First-principles data

- ordered MoSe0.75S1.25 (space group Cm), (100) plane strained biaxially by -1.2%: r2SCAN+rVV10 computed band gap 0.98 eV
- TlSe-type TlInTe2 (space group I4/mcm): PET-MAD-S 1.6 (machine-learned potential) bulk modulus 21 GPa; vs measured: bulk modulus = 19.4 GPa (tetragonal TlSe-type (B37), powder, high-pressure synchrotron XRD)
- SnSi2CGe2 (space group P3m1), (0001) plane strained biaxially by +1%: r2SCAN strain normal to the (0001) plane -0.321 %
- cubic AlCs3F6, uniaxially strained by -1% along [111]: PBE energy relative to the unstrained cell 0.026 meV/atom, uniaxial stress, positive in tension -0.148 GPa
- WHfO4 (space group P2_1): r2SCAN formation energy -2.78 eV/atom
- Ga2InAs2Sb (space group P3m1), uniaxially strained by -1.2% along [1-100]: MACE-MPA-0 (machine-learned potential) volume 27.8 Å³/atom
- Al8Mn2Mo (space group C2/m): PBE formation energy -0.24 eV/atom
- AlInBN3 (space group P3m1): PBEsol (remark: doubtful) hole mass (harmonic mean over directions) 0.540 m_e
- K2SbNbO6 (space group Pm), +3% shear deformation between [100] and [010]: r2SCAN energy relative to the unstrained cell 4.033 meV/atom, shear stress 3.195 GPa
- ZrIn2PbO6 (space group R32): r2SCAN hole mass (harmonic mean over directions) 2.045 m_e
- PbSbAsO6 (space group P312), (0001) plane strained biaxially by +2%: PBE strain normal to the (0001) plane -1.849 %
- In2Fe2CSe (space group P4mm): PET-OMat-S (machine-learned potential) elastic constant C44 10.81 GPa
- CuAlTi2O6 (space group R3), +2.4% biaxial strain in the (0001) plane: rigid-ion Morse (force field) energy relative to the unstrained cell 14.69 meV/atom, mean in-plane stress, positive in tension 9.916 GPa
- nitratine (NaNO3) (space group R-3c), +2.25% shear deformation between [0001] and [11-20]: HSE06@PBE computed smallest direct gap 5.499 eV
- CdZn3O4 (space group Pm), +3% biaxial strain in the (001) plane, other dimensions held: r2SCAN hole mass (harmonic mean over directions) 0.393 m_e
- PbCuOS (space group Pmmm): r2SCAN mean Fermi velocity 5.104 10⁵ m/s